DFT results

compound  symmetry  case  experiment  method  remark  mean atomic volume [Å³/atom]
Ti2NbN3  Immm  -3% biaxial strain in the (010) plane  -  PET-MAD-S 1.6 (machine-learned potential)  -  9.5
As8Te3  R-3m, rhombohedral  -  -  r²SCAN+D3(BJ)  -  24.1
Ni2GeS4  Fd-3m, cubic  (001)-plane biaxial strain: +1.5%  -  r2SCAN  -  16.8
CsVAs2Se7  C2, monoclinic  -  -  r2SCAN  -  31.5
Mg2ScPd9  R-3m, rhombohedral  P = 4 GPa  -  PET-OMat-S (machine-learned potential)  -  16.9
TiPt2S2Se4  P-3m1, trigonal  (0001)-plane biaxial strain: -2%  -  rev-vdW-DF2  -  20.4
C2H3P  Cmc21  -  -  HSE06+D3  doubtful: two programs disagree under rVV10  14.4
Nb3MoAl2C2  P3m1, trigonal  -  -  PBEsol  -  14.0
XeBr4  I4/m, tetragonal  P = 4 GPa  -  HSE06+D3(BJ)  -  30.0
Ti2SiPTe2  P-4m2, tetragonal  -  -  optB88-vdW  -  21.0
MgCdS2  P3m1, trigonal  -  -  AM05  -  23.9
C10H6Se2  P-1  +1% biaxial strain in the (001) plane  unstrained C10H6Se2 (P-1): volume 12.25 Å³/atom (298 K, diffraction)  HSE06+D3  -  12.4
C14H14NiO16  P-1, triclinic  -  volume 9.54 Å³/atom (150 K, diffraction)  rVV10  -  9.3
Zn4Cu3  I4/mmm, tetragonal  -  -  r2SCAN  -  12.7
NbF5  P4/n, tetragonal  -  NbF5 (C2/m): volume 14.72 Å³/atom (diffraction)  r²SCAN+D3(BJ)  -  13.2
MnGe4S5  I4, tetragonal  magnetic moments reversed on every other (101) plane  -  PBEsol  -  18.5